With revPBE, we obtain for Sn4As3 in R-3m (remark: without LO-TO splitting) a highest optical phonon frequency at Γ of 161 1/cm. Experimentally, Sn4As3 (R3m) has a highest zone-centre phonon of 178 cm⁻¹ (single crystal, polarized Raman). With r2SCAN0, we obtain for rhombohedral AlPrO3 a c33 of 457 GPa, a c44 of 137 GPa and a c66 of 118 GPa. With PBE+D3, we obtain for Heusler SnMnPd2 a cell parameter a of 6.343 Å. When it is measured, a = 6.383 Å (L2_1). Calculations on ZrSeS in P3m1 with revPBE (remark: it relaxed far from the starting structure) yield a cell parameter a of 3.769 Å and a c lattice constant of 8.752 Å. With revPBE+D3, we obtain for chalcostibite CuSbS2 in Pnma a highest zone-center phonon frequency with LO-TO splitting of 364 1/cm. Calculations on C14 ScFe2 in P63/mmc with r2SCAN+D3 yield a V/N of 14 Å³ per atom. Experimentally, ScFe2 (Fd-3m) has a volume of 14.53 Å³/atom (diffraction). Calculations on alpha-BeBr2 with rVV10 yield a cell parameter a of 5.473 Å, a b-axis length of 10.318 Å and a c lattice constant of 5.583 Å. Experiment gives it a = 5.569, b = 10.405, c = 5.543 Å (diffraction, on the paper's own axes). With r2SCAN, we obtain for Ni2YB2C in I4/mmm an energy required to separate the solid into free neutral atoms of 6.12 eV per atom. With PBE, we obtain for InCdCsTe3 in C2/c a formation energy per atom of -0.7 eV per atom. Calculations on FeBr2 in P-3m1 with OFR2 yield a V/N of 25 Å³ per atom. In experiments on it, the volume is 25.63 Å³/atom (293 K, diffraction). Calculations on zinc-blende BeSe in F-43m with HSE06 yield a cell parameter a of 5.154 Å. As measured, BeSe (F-43m) has a = 5.139 Å (sphalerite, 298 K). Calculations on columbite Nb2NiO6 with optB86b-vdW yield a Ni spin moment of 1.51 Bohr magnetons. Calculations on Be2SiO4 in R-3 with r2SCANh yield a V/N of 9 Å³ per atom. When it is measured, the volume is 8.85 Å³/atom (diffraction). Calculations on Ti5Si3 in P63/mcm with rev-vdW-DF2 yield an isotropic shear modulus of 94.2 GPa, a polycrystalline Young's modulus E of 232 GPa, an isotropic Poisson's ratio of 0.230, a c11 of 285 GPa, a c12 of 115 GPa and a c13 of 56.1 GPa. When it is measured, the shear modulus is 96 GPa (single crystal, Hill average of elastic constants measured by resonance), the Young's modulus is 234 GPa (single crystal, Hill average of elastic constants measured by resonance), the Poisson's ratio is 0.22 (hexagonal D88 (Mn5Si3 type), single crystal, derived from measured single-crystal elastic constants), the C11 is 285 GPa (hexagonal Ti5Si3, 298 K), the C12 is 106 GPa (single crystal, rectangular parallelepiped resonance) and the C13 is 53.4 GPa (single crystal, rectangular parallelepiped resonance). Calculations on L12 Pd3Fe with AM05 yield a magnetic moment of 1.1 Bohr magnetons per atom. Experimentally, it has a saturation moment per atom of 1.09 μB (Cu3Au type, 0 K, ordered state). With r2SCAN+D4, we obtain for K2NiF4-type RuSr2O4 a v_L of 6.56 km s⁻¹, a v_T of 3.66 km s⁻¹ and a Debye temperature T_D of 504 K. In experiments on it, the Debye temperature is 410 K (calorimetric, T^3 term of the specific heat). Calculations on orthoferrite YbFeO3 in Pnma with PBE+D3 yield a cell parameter a of 5.458 Å, a b-axis length of 7.424 Å and a c lattice constant of 5.205 Å. In experiments on it, a = 5.557, b = 7.57, c = 5.231 Å (powder XRD, on the paper's own axes). With optB86b-vdW, we obtain for frohbergite (FeTe2) a Fe spin moment of 0.00 Bohr magnetons. Calculations on hexagonal perovskite Nb4Ba5O15 with PBE+D3 (remark: of the electrons alone, at long wavelengths) yield a refractive index (RI) of 2.24 and a linear birefringence of 0.140. Calculations on hcp CrH with LDA yield a bulk modulus of 287 GPa. When it is measured, the bulk modulus is 248 GPa (298 K, DAC XRD compression). Calculations on trigonal SrGe2 with MS2 yield a formation energy per atom of -0.5 eV per atom. Calculations on spinel Ga2ZnO4 in Fd-3m with revPBE yield an isotropic shear modulus of 74.9 GPa, a polycrystalline Young's modulus E of 194 GPa, an isotropic Poisson's ratio of 0.296, a c11 of 220 GPa, a c12 of 128 GPa and a c13 of 128 GPa. In the lab, it shows a Young's modulus of 227 GPa (polycrystal). Calculations on Ba2CuTeO6 in C2/m with r2SCAN+D4 (remark: without LO-TO splitting) yield a highest optical phonon frequency at Γ of 703 1/cm. With AM05, we obtain for α-Ti3SiC2 a v_L of 9.30 km s⁻¹, a v_T of 5.72 km s⁻¹ and a Debye temperature T_D of 827 K. Experimentally, it has a longitudinal speed of sound of 9.14 km/s (polycrystal), a transverse speed of sound of 5570 m/s (312 MAX phase) and a Debye temperature of 700 K. Calculations on InHf2C MAX phase in P63/mmc with PBEsol yield a formation energy per atom of -0.8 eV per atom. With BLYP, we obtain for zinc-blende CuCl in F-43m (remark: without LO-TO splitting) a highest optical phonon frequency at Γ of 101 1/cm. Experiment gives CuCl (F-43m) a highest zone-centre phonon of 166 cm⁻¹ (4.2 K, inelastic neutron scattering). With PBE, we obtain for B1 BaO a V/N of 22 Å³ per atom. With PBE0, we obtain for cubic Mg2Ge an isotropic shear modulus of 48.2 GPa, a polycrystalline Young's modulus E of 112 GPa, an isotropic Poisson's ratio of 0.161, a c11 of 121 GPa, a c12 of 22.0 GPa and a c13 of 22.0 GPa. When it is measured, the shear modulus is 46.9 GPa (single crystal, isotropic average of measured single-crystal elastic constants), the C11 is 117.9 GPa and the C12 is 23 GPa. Calculations on InAs with r2SCAN+rVV10 yield a bulk modulus of 60 GPa. In experiments on InAs (F-43m), the bulk modulus is 57.9 GPa (zincblende). With BEEF-vdW, we obtain for TbRbSe2 in R-3m (remark: 4f levels left out) a computed energy gap of 2.1 eV. Calculations on Ag5IO6 in R-3c with optB88-vdW yield a formation energy per atom of -0.3 eV per atom. Calculations on BIBO (BiB3O6) with revPBE (remark: it relaxed far from the starting structure) yield a bulk modulus of 47 GPa. In the lab, it shows a bulk modulus of 38 GPa (high-pressure powder XRD).